RbTb2Ag3Te5 (Cmcm): calculated and measured properties

Volume. Calculations give 30.16 Å³/atom with r2SCAN+rVV10. Measurements give 30.29 Å³/atom (293 K, diffraction).